Benchmark for fcc Ar

Band gap
- calculated, optB86b-vdW: 8.64 eV
- calculated, vdW-DF-cx: 8.71 eV
- calculated, vdW-DF3-opt2: 8.40 eV
- calculated, r2SCAN: 9.50 eV
- calculated, PBEsol: 8.55 eV
- calculated, N12-SX: 10.14 eV
- calculated, MN15-L: 7.35 eV
- calculated, TASK: 13.19 eV
- calculated, PBEsol+D3(BJ): 8.59 eV
- calculated, HSE06: 10.41 eV
- calculated, optB88-vdW: 8.44 eV
- calculated, rSCAN: 9.48 eV
- calculated, LDA: 8.39 eV
- calculated, SCAN+rVV10: 9.58 eV
- experiment: 14.2 eV (fcc)
- experiment: 14.15 eV (fcc)
- experiment: 14.16 eV (limit of the j=3/2 exciton series)
- experiment: 13.85 eV (solid, exciton series limit, solidified gas, electron energy loss)

Bulk modulus
- calculated, PET-OMat-S+D3(BJ) (machine-learned potential): 3.06 GPa
- calculated, HSE06+D3: 2.01 GPa
- calculated, r2SCAN+D3(BJ): 3.15 GPa
- calculated, rVV10: 4.95 GPa
- calculated, PET-OMAD-S+D3(BJ) (machine-learned potential): 1.73 GPa
- calculated, LDA: 7.2 GPa
- calculated, rev-vdW-DF2: 3.73 GPa
- experiment: 2.7 GPa (fcc, low temperature)
- experiment: 2.67 GPa (fcc, low temperature)
- experiment: 2.68 GPa (solid, 0 K, zero-temperature value)
- experiment: 2.83 GPa (solid)

C12
- calculated, PET-MAD-S 1.6+D3(BJ) (machine-learned potential): 3.17 GPa
- calculated, r2SCAN+D3(BJ): 2.41 GPa
- calculated, PET-OMAD-S+D3(BJ) (machine-learned potential): 0.95 GPa
- calculated, HSE06+D3: 1.59 GPa
- calculated, rVV10: 3.79 GPa
- calculated, LDA: 5.9 GPa
- calculated, PET-OMat-S+D3(BJ) (machine-learned potential): 2.45 GPa
- calculated, rev-vdW-DF2: 3.06 GPa
- experiment: 2.39 GPa (fcc, 10 K)
- experiment: 1.83 GPa (solid, single crystal, extrapolated to 0 K)
- experiment: 1.49 GPa (single crystal, 82 K, Brillouin scattering)

Lattice constant a
- calculated, HSE06+D3: 5.562 Å
- experiment: 5.31 Å (fcc, 4 K)
- experiment: 5.311 Å (fcc, 40 K)
- experiment: 5.32 Å (fcc, 34 K)